Simulation summary

crystal, symmetry, case, measured, theory, result
Ga2AlAs3, No. 36, -, -, HSE06, unit-cell parameter a 4.005 Å; unit cell dimension b 20.78 Å; c lattice constant 6.587 Å; mass density 4.740 g/cm3; ⟨d_NN⟩ 2.453 Å; shortest As–neighbor distance in the first coordination shell 2.451 Å
SnCd3STe3, P3m1, -, -, PBEsol, unit-cell parameter a 4.677 Å; c lattice constant 13.91 Å; mass density 5.487 g/cm3; ⟨d_NN⟩ 2.746 Å
Na2NbVS4, No. 187, -, -, PBEsol, unit-cell parameter a 3.316 Å; c lattice constant 14.07 Å; mass density 3.941 g/cm3; ⟨d_NN⟩ 2.516 Å
UGe3, No. 221, -, "a = 4.206 Å, density 10.245 g/cm³ (Cu3Au type, X-ray)", PBEsol, unit-cell parameter a 4.140 Å; mass density 10.67 g/cm3; ⟨d_NN⟩ 2.928 Å
InGa3Te2Se2, No. 8, -, -, HSE06+D3, unit-cell parameter a 17.27 Å; unit cell dimension b 3.979 Å; c lattice constant 6.900 Å; mass density 5.213 g/cm3; ⟨d_NN⟩ 2.547 Å; cell angle beta (conventional cell) 97.97 deg
C12H14N4O6Zn, P-1, at 1 GPa, "C12H14N4O6Zn (P-1): b = 6.469, c = 12.343 Å (single crystal, 273 K, single-crystal X-ray diffraction, on the paper's own axes)", r2SCAN+D3(BJ), unit-cell parameter a 4.958 Å; unit cell dimension b 6.218 Å; c lattice constant 11.99 Å; mass density 1.921 g/cm3; ⟨d_NN⟩ 1.177 Å; shortest Zn–neighbor distance in the first coordination shell 2.097 Å
Ba2FeO5, No. 107, FM configuration, -, PBEsol, unit-cell parameter a 5.864 Å; c lattice constant 7.340 Å; mass density 5.401 g/cm3; ⟨d_NN⟩ 1.981 Å
GeHfO3, No. 221, under an applied pressure of 12 GPa, -, HSE06, unit-cell parameter a 3.997 Å; mass density 7.779 g/cm3; ⟨d_NN⟩ 2.164 Å; shortest Ge–neighbor distance in the first coordination shell 2.826 Å; longest Ge bond length in the first coordination shell 2.826 Å; change in cell volume -5.685 %
Cu2CoI4, Fmm2, -, -, r²SCAN, unit-cell parameter a 8.556 Å; unit cell dimension b 8.560 Å; c lattice constant 11.79 Å; mass density 5.337 g/cm3; ⟨d_NN⟩ 2.594 Å; shortest Cu–neighbor distance in the first coordination shell 2.604 Å
HfTaV2O6, R3, at 15 GPa, -, r²SCAN, unit-cell parameter a 5.030 Å; c lattice constant 14.50 Å; mass density 8.738 g/cm3; ⟨d_NN⟩ 2.010 Å; shortest V–neighbor distance in the first coordination shell 2.019 Å; longest V bond length in the first coordination shell 2.091 Å
Co7Pd, No. 187, -, -, PBEsol, unit-cell parameter a 5.028 Å; c lattice constant 4.037 Å; mass density 9.748 g/cm3; ⟨d_NN⟩ 2.459 Å; shortest Co–neighbor distance in the first coordination shell 2.422 Å; longest Co bond length in the first coordination shell 2.607 Å
Tl2Ni3Se4, No. 69, -, -, PBEsol, unit-cell parameter a 5.913 Å; unit cell dimension b 10.54 Å; c lattice constant 12.10 Å; mass density 7.937 g/cm3; ⟨d_NN⟩ 2.523 Å
2H-TaTe2, P63/mmc, -, "TaTe2 (monoclinic, C2/m): density 9.16 g/cm³", r2SCAN+D3(BJ), unit-cell parameter a 3.679 Å; c lattice constant 14.03 Å; mass density 8.811 g/cm3; ⟨d_NN⟩ 2.792 Å
Sr3Ir7Cu2, No. 166, under an applied pressure of 2.5 GPa, -, r²SCAN, unit-cell parameter a 5.343 Å; c lattice constant 25.60 Å; mass density 13.66 g/cm3; ⟨d_NN⟩ 2.710 Å; Ir-site bond distance averaged over the first neighbor shell 2.654 Å
Au7Cu2, P-31m, -, -, r²SCAN, unit-cell parameter a 4.985 Å; c lattice constant 6.849 Å; mass density 16.96 g/cm3; ⟨d_NN⟩ 2.746 Å
Ti3RuZn2, No. 123, uniaxial strain ∥ [001]: +3%, -, r²SCAN, unit-cell parameter a 3.073 Å; c lattice constant 9.609 Å; mass density 6.873 g/cm3; ⟨d_NN⟩ 2.686 Å; shortest Ru–neighbor distance in the first coordination shell 2.652 Å; longest Ru bond length in the first coordination shell 2.652 Å